r2SCAN+U+rVV10 gives Fe2Si4O11 (P-1) a volume per atom of 13.7 A^3/atom.
r2SCAN+rVV10 gives Bi2O(SeO3)Se (P21) a volume per atom of 16.9 A^3/atom.
r2SCAN predicts that Nb3C2N (P6_3/mmc) has a volume per atom of 11.2 A^3/atom.
r2SCAN predicts that Mn3Al5 (I4/mmm) has a volume per atom of 14.1 A^3/atom.
r2SCAN predicts that Ba2CuTiN3 (Pmma) has a volume per atom of 18.7 A^3/atom.
Measurements on LiFeP2O7 (P21) find a volume of 11.60 Å³/atom (diffraction). r2SCAN+U predicts that lithium iron(III) diphosphate (P2_1/m) has a volume per atom of 9.8 A^3/atom.